DFT results

crystal; space group; case; method; remark; result; lab value
MnCoNi; No. 156; -; MACE-MPA-0 (machine-learned potential); -; frequency of the lowest Γ-point optical mode (negative values denote imaginary frequencies) 85.59 cm^-1; -
ordered Ge₀.₅Si₀.₅O₂; No. 65; cell parameters taken from SnSiO₄; GW (G0W0@PBE); -; theoretical electronic band gap 2.91 eV; -
double perovskite LiLa₂RuO₆; -; -0.75% equibiaxial strain in (100); DFT (PBE); not the ground state; "distance from Ru to its farthest first-shell neighbor 1.976 Å; perpendicular strain ε⊥ along the (100) normal 0.542 %"; -
HfZr3Cr2N6; P-3m1; -; MACE-MPA-0 (machine-learned potential); -; enthalpy of formation -1.00 eV/atom; -
SnSi4C5; Imm2; -; GFN1-xTB (tight binding); -; theoretical smallest valence-to-conduction band gap at the same k-point 1.868 eV; -
V₂CrCSb; No. 63; -; DFT (PBE); -; average volume per atom 13.5 Å³/atom; -
B2 MgAu; No. 221; under 10 GPa pressure; r2SCAN+D3(BJ); -; average volume per atom 15.8 Å³/atom; MgAu (Pm-3m) at ambient pressure: volume 17.48 Å³/atom (diffraction)
HgBa2CuO4; P4/mmm; +1.5% biaxial strain in the (001) plane; BLYP; -; "D(E) averaged from about 0.2 eV below to about 0.2 eV above EF 0.101 states/eV per atom; strain energy Es 4.088 meV per atom; half-trace of the in-plane stress tensor (compression negative) 2.163 GPa"; -
Ta2Co21B6; Fm-3m; -; DFT-LDA; -; net spin moment 0.57 Bohr magnetons per atom; -
K₂BaGeO₄; No. 82; -; LAK; -; average volume per atom 20.4 Å³/atom; -
Ge₄SSe₂Te; No. 6; +4.5% [010] uniaxial strain; DFT-LDA; -; electron band mass 0.21 mₑ; -
zinc-blende GaP; F-43m; -; LAK; -; average volume per atom 21.0 Å³/atom; volume 20.24 Å³/atom (diffraction)
PbSi₇C₈; No. 156; -; PET-OMat-S (machine-learned potential); -; average volume per atom 11.4 Å³/atom; -
tetragonal LaOF; -; -3.6% [110] uniaxial strain, lateral dimensions fixed; PBE+D3; -; "strain energy Es 13.92 meV per atom; σ (uniaxial, tension positive) -7.790 GPa"; -
ordered W₀.₂₅Mo₀.₇₅; No. 65; -; DFT-LDA; -; enthalpy of formation 0.00 eV/atom; -
YScAlN3; Amm2; -; rVV10; doubtful: it includes the strain energy of another functional's geometry; enthalpy of formation -1.45 eV/atom; -